Na2GeO3 (Cmc21): theory against experiment

Density
- calculated, r²SCAN+rVV10: 3.4 g/cm³
- calculated, r²SCAN+U: 3.35 g/cm³
- calculated, DFT-PBEsol: 3.314 g/cm³
- calculated, DFT-PBE: 3.19 g/cm³
- calculated, r²SCANh: 3.38 g/cm³
- calculated, DFT (r2SCAN): 3.36 g/cm³
- calculated, DFT (LDA): 3.494 g/cm³
- calculated, hybrid DFT (HSE06): 3.31 g/cm³
- expt.: 3.31 g/cm³ (295 K)

Volume
- calculated, PET-MAD-S 1.6+D3(BJ) (machine-learned potential): 13.47 Å³/atom
- calculated, r²SCAN+rVV10: 13.56 Å³/atom
- calculated, DFT-PBE: 14.44 Å³/atom
- calculated, PBEsol+D3: 13.76 Å³/atom
- calculated, DFT (r2SCAN): 13.71 Å³/atom
- calculated, PBE+D3: 14.15 Å³/atom
- calculated, SevenNet-l3i5 (machine-learned potential): 14.41 Å³/atom
- calculated, r²SCAN+U: 13.75 Å³/atom
- calculated, DFT-PBEsol: 13.91 Å³/atom
- calculated, hybrid DFT (HSE06): 13.92 Å³/atom
- calculated, SOGGA: 13.85 Å³/atom
- calculated, the RPA on the volume (on PBEsol's orbitals): 13.89 Å³/atom
- calculated, DFT (LDA): 13.2 Å³/atom
- calculated, r²SCANh: 13.63 Å³/atom
- expt.: 13.78 Å³/atom (diffraction)
- expt.: 13.83 Å³/atom (diffraction)